DFT results

TaMo2O8 in Cm; r²SCAN+U+rVV10; bulk modulus K: 26 GPa
MgScZr3N5 in Cmmm; r²SCAN; atomic volume: 12 Å^3/atom
CoAl2O4 in Fd-3m; r²SCAN+U; theoretical electronic band gap: 4.0 eV; vs lab value: CoAl2O4 (Fd-3m): band gap = 3.9 eV (powder, nanostructure, diffuse reflectance)
NaAgSc2O4 in P2/m; r²SCAN+rVV10; energy separation to the next conduction band at the CBM: 0.95 eV; smallest energy separation to the next band among states near the valence band maximum: 0.51 eV; hole effective mass in the lightest direction: 0.54 mₑ; hole effective mass in the heaviest direction: 2.76 mₑ; splitting between the spin-up and spin-down valence band maxima: 0.00 eV; splitting between the top two valence bands at the VBM: 0.62 eV
chalcopyrite magnesium silicon arsenide; r²SCAN+rVV10; theoretical electronic band gap: 1.4 eV; vs lab value: band gap = 1.83 eV
KAg23Ni7InF48 in P1; r²SCAN+U; ρ: 6.02 g/cm3; formation energy with respect to competing phases: 17 meV/atom
Na2CdSnS4 in I-4; r²SCAN+rVV10; atomic volume: 26 Å^3/atom
MoNiB(112) surface in Pnma, spin polarisation off; r²SCAN; electron work function: 4.9 eV
Ta2IrC2 in I4/mmm; PBEsol; ρ: 16.28 g/cm3; formation energy with respect to competing phases: 94 meV/atom; Fermi-level density of states: 0.59 per eV per atom
trigonal yttrium oxysulfide; r²SCAN; E_f: -3.5 eV per atom
Ni4Ir2Pt4Cu18Ga4C in P2/m, no spin; r²SCAN+rVV10; E_f: -0.1 eV per atom
Ba2AlNbO6 (barium aluminum niobate) in P6_3mc, (11-20) surface; r²SCAN; E_vac − E_VBM: 6.0 eV
La4Ir11 in C2/m; r²SCAN; atomic volume: 19 Å^3/atom
TiTa2AlB4 in P63/mmc; r²SCAN; bulk modulus K: 232 GPa
Zr2BeGe3Se in P4/nmm; r²SCAN; atomic volume: 17 Å^3/atom
2H-BaMnO3 in P63/mmc; HSE06; theoretical direct band gap: 3.92 eV
Ti8Pt8Si7As in F-43m; PBEsol; magnetic moment per atom: 0.0 μ_B/atom
V4Au2C3 in P-3m1; r²SCAN; bulk modulus K: 224 GPa
Cd2Au2O7 in Fd-3m; HSE06; theoretical direct band gap: 1.25 eV
CaAu2Ge2 in I4/mmm; r²SCAN; atomic volume: 20 Å^3/atom; vs lab value: volume = 20.08 Å³/atom (diffraction)
Rb2SiO3 in Cmcm; HSE06; atomic volume: 19 Å^3/atom; vs lab value: Rb2SiO3 (P21/c): volume = 19.01 Å³/atom (diffraction)
Ta12Nb3Hg3N7(001) surface in C2/m; r²SCAN; electron work function: 4.7 eV
KLiAgSbS4 in P-421m, (001) surface; r²SCAN+rVV10; surface energy: 0.3 J/m²
Cu3Au-type Zr3In; r²SCAN; shear modulus μ: 55 GPa; Young's modulus (Y): 140 GPa
famatinite Cu3SbS4 in I-42m; HSE06+D3; E_f: -0.3 eV per atom; vs lab value: formation enthalpy = -248 kJ/mol, or -0.321 eV/atom (powder, 298 K, EMF)
CsSc2SnTe2(01-11) surface in P-3m1; r²SCAN; surface energy: 0.3 J/m²
AgCd2AlO4 in I-42m; r²SCAN; equilibrium crystal shape (ECS) elongation: 1.08; flatness of the Wulff polyhedron: 1; dominant facet family's share of the equilibrium crystal shape (ECS) area: 51 %; weighted surface energy of the Wulff shape: 1.01 J/m²; formation energy of a 5-nanometer particle: -1.517 eV per atom; sphericity (Wulff construction): 0.93
La2O3 (lanthanum oxide) in P4_2/nmc; r²SCAN; bulk modulus K: 116 GPa; vs lab value: La2O3 (P-3m1): bulk modulus = 102 GPa (powder, high-pressure X-ray diffraction)
TlSe-type thallium indium diselenide; r²SCAN+rVV10; bulk modulus K: 32 GPa
BeCrO4 (beryllium chromate) in I-4; r²SCAN+rVV10; ρ: 2.55 g/cm3; formation energy with respect to competing phases: 23 meV/atom; cohesive energy: 5.29 eV per atom
TiSe3 (titanium triselenide) in P2_1/m; r²SCAN+rVV10; bulk modulus K: 39 GPa
KMgAs in P4/nmm; r²SCAN+rVV10; E_f: -0.9 eV per atom